crystal  symmetry  theory  remark  result  lab value
hexagonal Gd2O3  P-3m1  PBEsol  -  atomic volume 13.9 Å³/atom  Gd2O3 (Ia-3): volume 15.70 Å³/atom (diffraction)
MgCrH6  R-3  MS-PBEl  -  magnetization M 0.29 Bohr magnetons per atom  -
monoclinic MgCu2SiSeTe3  Cm  r2SCAN  without LO-TO splitting  ω_max(Γ) 368 cm^-1  -
orthorhombic Pd3Ir3Ge2Si  Amm2  LAK  -  D(E) averaged from about 0.2 eV below to about 0.2 eV above EF 0.385 states/eV per atom  -